Calculated properties

Calculations on intermetallic Y$_{2}$Cu$_{2}$Ag (space group P4/mbm) with r2SCAN+rVV10 yield a bulk modulus of 80 GPa.

Calculations on hP12-WB$_{2}$ (space group P6$_{3}$/mmc) with DFT-PBEsol yield a bulk modulus of 338 GPa. Experiment gives it a bulk modulus of 349 GPa (powder, ultrasonic).

Calculations on AgGeAsSe (space group R3m) with r2SCAN+rVV10 yield a bulk modulus of 61 GPa.

With DFT-r2SCAN, we obtain for RhPd2 (space group P-3m1) a bulk modulus of 189 GPa.

With DFT-r2SCAN, we obtain for titanium vanadium carbide (TiVC) (space group Pnma) a bulk modulus of 192 GPa.

With DFT-r2SCAN, we obtain for Zr$_{3}$GeO$_{8}$ (space group I$\bar{4}$2m) a bulk modulus of 219 GPa.

With DFT-r2SCAN, we obtain for scandium cobalt iridium arsenide (Sc$_{16}$Co$_{24}$Ir$_{7}$As) (space group C2/m) a bulk modulus of 153 GPa.

With DFT-r2SCAN, we obtain for intermetallic WIr$_{2}$ (space group Cmcm) a bulk modulus of 370 GPa.

With DFT-r2SCAN, we obtain for CuInSiTe4 (space group I-4) a bulk modulus of 32 GPa.

Calculations on Pr2GaAl2Ge (space group Pmm2) with r2SCAN+rVV10 yield a bulk modulus of 76 GPa.

With DFT-r2SCAN, we obtain for intermetallic Gd$_{5}$Ni$_{2}$Bi (space group I4/mcm) a bulk modulus of 53 GPa.

Calculations on intermetallic PrYAl$_{6}$ (space group P$\bar{6}$m2) with DFT-r2SCAN yield a bulk modulus of 71 GPa.